DFT results

At the DFT-r2SCAN level, Zr3TiN4 (R-3m) shows a plasma energy ħω_p (r2SCAN) of 7.03 eV, a 300 K resistivity of 8-nm-wide square nanowires calculated with the r²SCAN functional of 31.5 μΩ·cm, a phonon-limited resistivity at 77 K from the Ziman formula (r2SCAN) of 2.03 μΩ·cm, a τ_Drude (300 K, r2SCAN) of 4.7 fs, a temperature coefficient of resistivity (TCR) due to electron-phonon scattering at room temperature, calculated with r2SCAN of 0.420 % per K and a r2SCAN electrical resistivity anisotropy ratio (max/min) of 1.05.

At the DFT-r2SCAN level, AlTbSi2 (P-3m1) shows a volume per atom of 19.6 A^3/atom.

According to DFT-r2SCAN, antiperovskite InTm3N has an E_form of -1.22 eV/atom.

At the DFT-r2SCAN level, the (010) surface of BaTa2O6 (Pbam) shows a surface energy per unit area of 0.89 J/m2.

According to PBE0, Al6Sr2O11 (Pnnm) (remark: without LO-TO splitting) has a top zone-centre optical mode of 968 1/cm.

At the DFT-r2SCAN level, Mg3MnTe4 (Pmm2) shows an E_form of -0.94 eV/atom.

At the DFT-r2SCAN level, spinel In2CdO4 (Fd-3m) shows a volume per atom of 13.9 A^3/atom. In the lab, it shows a volume of 13.75 Å³/atom (diffraction).

At the rev-vdW-DF2 level, Rh2CsAs2 (I4/mmm) shows a volume per atom of 23.6 A^3/atom.

At the r2SCAN+U level, rock-salt CaO (Fm-3m) shows a K_0 of 117 GPa. As measured, it has a bulk modulus of 114.7 GPa (cubic).

According to DFT-r2SCAN, the (100) surface of MgTiN2 (I41/amd) has a surface energy per unit area of 1.14 J/m2.

According to HSE06+D3, Y2TeS2 (P-3m1) has a calculated direct gap E_g^dir of 2.78 eV, a calculated band gap in the presence of spin-orbit coupling of 2.28 eV, a ρ of 4.86 g/cc and a decomposition energy (negative if stable) of 33 meV atom⁻¹.

At the DFT-HSE06 level, PaLuO4 (P4/mmm) shows a calculated E_g of 3.98 eV.